Computed values

- CaPdSi3 in I4mm: PBEsol volume per atom 17.3 Å3/atom
- KNO2F(NO3) in Amm2: r2SCAN volume per atom 15.3 Å3/atom
- NaLaRhH6 in F-43m: r²SCAN+rVV10 volume per atom 10.7 Å3/atom
- TlInSe2 (thallium indium diselenide) in R-3m: r2SCAN volume per atom 27.3 Å3/atom; vs experimental value: TlInSe2 (I4/mcm): volume 27.77 Å³/atom (diffraction)
- SiH2 in Pnma: r²SCAN+rVV10 volume per atom 13.1 Å3/atom
- Bi(HF2)3 in Pm-3: HSE06 volume per atom 9.6 Å3/atom
- LiScC2 in Immm: r2SCAN volume per atom 11.5 Å3/atom
- KMoO2N in Cm: r2SCAN volume per atom 14.7 Å3/atom